Calculated properties

r²SCAN+rVV10 gives UO₂F [P2₁/m, monoclinic] a calculated least direct gap of 1.09 eV. hybrid DFT (HSE06) gives Rb₅Sc₃Sb₂Se₁₀ [C2/m, monoclinic] a calculated least direct gap of 2.05 eV. r²SCAN+rVV10 predicts that Rb₃TlO₃ [C2/m, monoclinic] has a calculated least direct gap of 1.88 eV. hybrid DFT (HSE06) predicts that Hf₄TaNb₃O₁₈ [P1, triclinic] has a calculated least direct gap of 4.19 eV. HSE06+D3 gives ZnBrCl [Cmc21] a calculated least direct gap of 4.94 eV and a density of 3.71 g/cm³. hybrid DFT (HSE06) gives Na2AgBi [Cmcm] a calculated least direct gap of 1.02 eV. hybrid DFT (HSE06) predicts that Hg₃Te₂Br₂ [I2₁3, cubic] has a calculated least direct gap of 2.66 eV. Measurements on it find a band gap of 2.5 eV. hybrid DFT (HSE06) gives BaReO₄Cl [I-4, tetragonal] a calculated least direct gap of 5.06 eV and a calculated band gap with spin-orbit coupling of 4.86 eV. DFT (r2SCAN) predicts that GaMo4Se8 [F-43m] has a calculated least direct gap of 0.51 eV. DFT (r2SCAN) predicts that CsSbO₃ [R-3, rhombohedral] has a calculated least direct gap of 3.60 eV. hybrid DFT (HSE06) gives Li₃AuO₂ [Ibam, orthorhombic] a calculated least direct gap of 2.27 eV. hybrid DFT (HSE06) gives Li₂WO₄-IV a calculated least direct gap of 5.57 eV.